Computed values

According to GFN1-xTB (tight binding), rock-salt TiN in Fm-3m (+1.5% uniaxial strain along [110], other dimensions held) (remark: without LO-TO splitting) has a top zone-centre optical mode of 287 cm^-1. At the PET-OMat-S (machine-learned potential) level, Pb2Al in I4/mmm, no. 139 (remark: without LO-TO splitting) shows a top zone-centre optical mode of 167 cm^-1. According to PET-OMat-S (machine-learned potential), a 2D slab of WSe2 (tungsten diselenide) (in-plane strain: +2%, biaxial) (remark: without LO-TO splitting) has a top zone-centre optical mode of 294 cm^-1. According to MACE-MPA-0 (machine-learned potential), Zr3W3C5 in Cm, no. 8 (remark: without LO-TO splitting) has a top zone-centre optical mode of 677 cm^-1. At the PBE level, wurtzite InAs in P63mc (remark: without LO-TO splitting) shows a top zone-centre optical mode of 201 cm^-1. Measurements on InAs (P63mc) find a highest zone-centre phonon of 217.2 cm⁻¹ (nanostructure, 78 K, Raman scattering). According to PBE, KMgBi in P4/nmm, no. 129 (applied [100]–[001] shear of +0.75%) (remark: without LO-TO splitting) has a top zone-centre optical mode of 242 cm^-1. At the SevenNet-0 (machine-learned potential) level, Ru2PtCoAl2 in P4mm (remark: without LO-TO splitting) shows a top zone-centre optical mode of 337 cm^-1. According to Stillinger-Weber (force field), HgTe in F-43m (+1.6% uniaxial strain along [001]) (remark: without LO-TO splitting) has a top zone-centre optical mode of 170 cm^-1. As measured, HgTe (zinc blende, F-43m) has a highest zone-centre phonon of 116 cm⁻¹ (film, 1.5 K, resonant Raman scattering). At the LDA level, BaCuSF in P4/nmm (remark: without LO-TO splitting) shows a top zone-centre optical mode of 312 cm^-1. According to PET-MAD-S 1.6 (machine-learned potential), TaNb3P4 in Pmm2, no. 25 (remark: without LO-TO splitting) has a top zone-centre optical mode of 362 cm^-1. According to EAM (force field), Fe2Co3Au3 in Pmmm, no. 47 (remark: without LO-TO splitting) has a top zone-centre optical mode of 229 cm^-1. According to PET-MAD-S 1.6 (machine-learned potential), TaNbC2 in P4/mmm, no. 123 (remark: without LO-TO splitting) has a top zone-centre optical mode of 515 cm^-1. According to PET-OMat-S (machine-learned potential), In2GaNAs2 in P3m1 (remark: without LO-TO splitting) has a top zone-centre optical mode of 529 cm^-1. At the r2SCAN level, ScGaAl2N4 in P4/mmm, no. 123 (remark: without LO-TO splitting) shows a top zone-centre optical mode of 794 cm^-1. At the PET-OMat-S (machine-learned potential) level, TaRuCoAl in P4mm (remark: without LO-TO splitting) shows a top zone-centre optical mode of 358 cm^-1. At the MACE-MPA-0 (machine-learned potential) level, Al2InGa3As6 in P31m (+1.6% biaxial strain in the (0001) plane) (remark: without LO-TO splitting) shows a top zone-centre optical mode of 323 cm^-1.